Task: estimate the r²SCAN result for LaYO3 (P63/mmc).
Answer: computed smallest valence-to-conduction band gap at the same k-point 4.088 eV

Task: estimate the rev-vdW-DF2 result for cinnabar (HgS) (P3221) (-4.5% biaxial strain in the (10-10) plane, other dimensions held) (remark: doubtful: two programs disagree under rev-vdW-DF2).
Answer: computed smallest valence-to-conduction band gap at the same k-point 1.049 eV
Experiment gives unstrained HgS (hexagonal, P3121) a band gap of 2.0 eV (300 K).

Task: estimate the HSE result for CsMgSbBr₆ (P312, no. 149) (at 3 GPa).
Answer: computed smallest valence-to-conduction band gap at the same k-point 3.399 eV

Task: estimate the DD-r2SCANH result for BCl3 (P63/m) (at 2 GPa).
Answer: computed smallest valence-to-conduction band gap at the same k-point 8.416 eV

Task: estimate the DFT-LDA result for In₃AlAs₄ (P4̄3m, no. 215) (remark: doubtful: the gap is so narrow that the bands may be crossed or inverted).
Answer: computed smallest valence-to-conduction band gap at the same k-point 0.033 eV

Q: What does r2SCAN+SOC give for BaZrS₃ (C2/m, no. 12)?
A: The computed smallest valence-to-conduction band gap at the same k-point is 0.551 eV.
As measured, BaZrS3 (Pnma) has a band gap of 1.78 eV (powder, diffuse reflectance).

Task: estimate the HSE06+D3(BJ) result for InSnSe₃ (P3̄1m, no. 162).
Answer: computed smallest valence-to-conduction band gap at the same k-point 1.318 eV

Task: estimate the r²SCAN result for HgZn₅S₃Se₃ (P3m1, no. 156).
Answer: computed smallest valence-to-conduction band gap at the same k-point 1.252 eV

Task: estimate the DD-RSH-CAM result for Ge2BiNbO6 (R3).
Answer: computed smallest valence-to-conduction band gap at the same k-point 3.570 eV

Task: estimate the HSE12 result for InGa3Al2Sb6 (Pmm2).
Answer: computed smallest valence-to-conduction band gap at the same k-point 1.163 eV

Q: What does HSE give for Al₄P₂AsSb (Amm2, no. 38)?
A: The computed smallest valence-to-conduction band gap at the same k-point is 1.266 eV.

Task: estimate the HSE result for Ga₂SeTe₂ (Imm2, no. 44) (at 2 GPa).
Answer: computed smallest valence-to-conduction band gap at the same k-point 2.009 eV
When Ga2SeTe2 (defect zincblende with ordered vacancy planes, F-43m) at ambient pressure is measured, the band gap is 1.22 eV (optical transmission and reflectance).

Q: What does DSH give for Ca4AsP11 (P1)?
A: The computed smallest valence-to-conduction band gap at the same k-point is 2.126 eV.

Task: estimate the PBEsol0 result for Mg₂CdZn₂S₅ (R3m, no. 160).
Answer: computed smallest valence-to-conduction band gap at the same k-point 3.699 eV

Task: estimate the HSE result for Al₃N₂P (I4̄m2, no. 119).
Answer: computed smallest valence-to-conduction band gap at the same k-point 1.452 eV

Q: What does HSE give for Na₂SrSnS₄ (I4̄2m, no. 121)?
A: The computed smallest valence-to-conduction band gap at the same k-point is 3.551 eV.
Experiment gives Na2SrSnS4 (trigonal, R3c) a band gap of 3.12 eV.

Q: What does GGA-PBEsol give for CaTe (P6₃/mmc, no. 194) (+1% uniaxial deformation along [11̄00])?
A: The computed smallest valence-to-conduction band gap at the same k-point is 1.773 eV.

Task: estimate the HSE12 result for InAlTe2 (Pnma).
Answer: computed smallest valence-to-conduction band gap at the same k-point 0.460 eV

Q: What does DFT-LDA give for MgAg2GeSSe3 (Cm) (on the lattice of MgAg2SiSSe3)?
A: The computed smallest valence-to-conduction band gap at the same k-point is 0.173 eV.

Q: What does HLE17 give for MgCdZn2Se4 (I-42m)?
A: The computed smallest valence-to-conduction band gap at the same k-point is 2.304 eV.

Q: What does SCAN+rVV10 give for Zn₅S₂Te₃ (I4̄m2, no. 119)?
A: The computed smallest valence-to-conduction band gap at the same k-point is 1.575 eV.

Task: estimate the GGA-PBEsol result for VCoSi (F4̄3m, no. 216).
Answer: computed smallest valence-to-conduction band gap at the same k-point 0.999 eV

Q: What does r²SCAN give for HgZnCdSe₃ (Cc, no. 9) (+2% uniaxial deformation along [010])?
A: The computed smallest valence-to-conduction band gap at the same k-point is 0.532 eV.

Task: estimate the r2SCAN+rVV10 result for MgZn₃SeTe₃ (Pmm2, no. 25).
Answer: computed smallest valence-to-conduction band gap at the same k-point 1.864 eV